MS1 run on Zn2TiO4 (Pbam) (remark: doubtful: it includes the strain energy of another functional's geometry) finished: E_form = -2.1 eV per atom [measured: Zn2TiO4 (Fd-3m): formation enthalpy -1650 kJ/mol, or -2.443 eV/atom (298 K, experimental value quoted from Kubaschewski's tables)]
PET-OMAD-S+D3(BJ) (machine-learned potential) run on ZnInGaSe2STe (P1) finished: E_form = -0.5 eV per atom
SG4 run on MgAu2GeS4 (I-4) (remark: doubtful: it includes the strain energy of another functional's geometry) finished: E_form = -0.3 eV per atom
SCAN+rVV10 run on GaAlS3 (Cc) finished: E_form = -1.1 eV per atom
PET-MAD-S 1.6+D3(BJ) (machine-learned potential) run on Ca3AtI5 (R3) finished: E_form = -2.0 eV per atom
PET-MAD-S 1.6 (machine-learned potential) run on hexagonal TaB2 finished: E_form = -0.7 eV per atom [measured: formation enthalpy -209.3 kJ/mol (298 K)]
PBEsol run on BeZnCd2SeTe3 (Amm2) finished: E_form = -0.4 eV per atom
HSE06 run on Rh2PdZn3 (P4/mmm) finished: E_form = -0.6 eV per atom
LDA run on Pd2Si (P4/nmm) (remark: doubtful: it includes the strain energy of another functional's geometry) finished: E_form = -0.7 eV per atom [measured: Pd2Si (P-62m): formation enthalpy -240 kJ/mol (298 K)]
BEEF-vdW run on Ti4CN3 (P2/m) finished: E_form = -1.3 eV per atom
WC run on Hf2CS (R3m) finished: E_form = -1.4 eV per atom
LDA run on Sc5Co4Pt (P4/mmm) (remark: doubtful: it includes the strain energy of another functional's geometry) finished: E_form = -0.5 eV per atom